Within PET-OMat-S (machine-learned potential), ScAlN2 (space group P4/mmm) is found to have a Hill shear modulus of 164.1 GPa, a Young's modulus (Voigt–Reuss–Hill average) of 390.2 GPa, an elastic stiffness constant C11 of 454.7 GPa, an elastic stiffness constant C12 of 55.06 GPa, an elastic stiffness constant C13 of 123.8 GPa and an elastic stiffness constant C33 of 368.3 GPa.

Within rev-vdW-DF2, HfSe₂ (hafnium diselenide) (space group #205) is found to have a Hill shear modulus of 33.91 GPa, a Young's modulus (Voigt–Reuss–Hill average) of 90.34 GPa, a relative energy (octahedral 1T polymorph taken as zero) of 314.8 meV/atom, a Poisson's ratio νH in the Hill approximation of 0.332, a polycrystalline longitudinal elastic wave velocity vl of 4.157 km/s and a polycrystalline transverse sound velocity of 2.085 km/s.

Co₃Cu (space group #166) was studied in EAM (force field), where its Hill shear modulus equals 60.85 GPa, its Young's modulus (Voigt–Reuss–Hill average) equals 161.7 GPa, its elastic stiffness constant C11 equals 267.4 GPa, its elastic stiffness constant C12 equals 116.5 GPa, its elastic stiffness constant C13 equals 90.18 GPa and its elastic stiffness constant C33 equals 283.2 GPa.

Within MACE-MPA-0 (machine-learned potential), Rh2O3(II)-type gallium(III) oxide is found to have a Hill shear modulus of 92.98 GPa and a Young's modulus (Voigt–Reuss–Hill average) of 241.7 GPa. Experimentally, Ga2O3 (C2/m) has a shear modulus of 79.9 GPa (single crystal, resonant ultrasound spectroscopy). Experimentally, Ga2O3 (β, C2/m) has a Young's modulus of 228 GPa (Voigt average from measured single-crystal stiffnesses).